Simulation summary

formula  symmetry  case  theory  remark  result  measured
HfO2 in the polar orthorhombic phase (space group Pca2_1, No. 29) with uncompensated V_O on 3.12% of O sites  -  (111) film at -2% biaxial strain, Hf32O62 cell, uniform polarization reversal with the polar and spacer layers swapping roles  DFT (LDA)  the same calculation in r2SCAN+rVV10 missed its lab check; real films switch at far lower fields  intrinsic coercive field from the path's steepest slope (forward) 16.7 MV/cm; intrinsic coercive field from the path's steepest slope (backward) 12.4 MV/cm  -
ruthenium  P63/mmc  Re replacing Ru at the coherent twin interface with (10-11) twin plane  DFT-r2SCAN  -  Bader charge of Re (on the tighter site in the fault plane) 0.37 e; distance from Re to its nearest atom (on the tighter site in the fault plane) 2.519 Å; Bader charge of Re (far from the fault) 0.35 e; distance from Re to its nearest atom (far from the fault) 2.643 Å; relaxation volume (far from the fault) 1.2 Å³  -
gaseous BCl3  -  name: boron trichloride  ωB97M-V//ωB97X-D3(BJ)  not checked against measurements  adiabatic electron affinity 0.41 eV; anion vertical detachment energy 1.62 eV  -
clean Si0.75Ge0.25(001)-2×1  -  band of the Si-H stretch of SiH bonded to Ge and two Si (one mode per cell) at the reacting site after the step GeH4(g) → GeH3* + H* (at the two atoms of one dimer (bare Si and bare Si)), 2.4 nm² supercell  DFT-PBEsol  the product may have lower forms  mean length of the stretching bonds 1.508 Å  -
two-atom system of uncharged Mg and Zr in free space  -  lowest state found, E(AB) − E(A) − E(B)  scalar-relativistic r2SCAN  not checked against measurements; r2SCAN's free Zr atom has a configuration that isn't the lowest in CCSD(T)  interaction energy (1.5 Å apart) 15.03 eV; interaction energy (1.6 Å apart) 10.70 eV; interaction energy (1.8 Å apart) 5.521 eV; interaction energy (2 Å apart) 2.599 eV; interaction energy (2.2 Å apart) 1.005 eV; interaction energy (2.4 Å apart) 0.118 eV  -
HfO2 + 3.12 at.% Sr (cation basis), orthorhombic Pbca, antipolar, with 1.56% of O sites empty to balance the dopant charge  -  fully relaxed Hf31SrO63 supercell, one special quasi-random structure  DFT-PBEsol  not checked against measurements  shortest edge of the pseudocubic cell 4.997 Å; middle edge of the pseudocubic cell 5.074 Å; longest edge of the pseudocubic cell 5.233 Å  -
Si•(Si₂Ge) dangling bond near the SiO2/Si0.75Ge0.25(110) interface with the Si0.75Ge0.25 held to the Si in-plane lattice  -  z = 0.9 Å into Si0.75Ge0.25, with z = 0 at interface 2  DFT-HSE06  one site in one model; one charge is only metastable; this method failed its lab check on Si and SiC  transition level above valence band of Si0.75Ge0.25 (+1/0) -0.03 eV; transition level below conduction band of Si0.75Ge0.25 (+1/0) 0.93 eV; transition level above valence band of amorphous SiO2 (+1/0) 3.84 eV; transition level below conduction band of amorphous SiO2 (+1/0) 3.64 eV  -
In adsorbed on free-standing single-layer h-BN  -  -  rev-vdW-DF2  not checked against measurements  formation energy when neutral (from solid In) 2.13 eV  -
IGZO  P2/m  substitutional sulfur on the oxygen site, Ga and Zn ordered in rows, charge +3, spin 1/2, on the O site with 3 In and 1 Zn at a mean 2.12 Å, about C1 symmetry, nucleus: O with 2 Zn at 1.85 to 1.97 Å and 1 Ga at 1.86 Å, 3.37 Å from the atom with the most spin  r2SCAN on HSE06 geometries  this charge is never the stable one; in a test radical the isotropic part was over 25% off the all-electron value  isotropic ¹⁷O hyperfine coupling a -13.4 MHz; axial ¹⁷O hyperfine coupling b (A∥ = a + 2b) -7.40 MHz  -
gas-phase ligand exchange InCp + Al(CH3)3 → In(CH3) + Al(CH3)2Cp  -  -  PBE0-D3(BJ)//ωB97X-D3(BJ)  not checked against measurements  reaction enthalpy at 298 K 99.2 kJ/mol  -
α-Al2O3  R-3c  interstitial Cu, charge 0, spin 1/2, about C1 symmetry  DFT-HSE06  this charge is never the stable one  net spin on all the Al atoms 0.29 electrons; net spin on all the Cu atoms 0.23 electrons; net spin on all the O atoms 0.47 electrons  -
Li2AuGa  F-43m  -  RPBE  -  lattice constant a 6.313 Å  a = 6.188 Å (diffraction)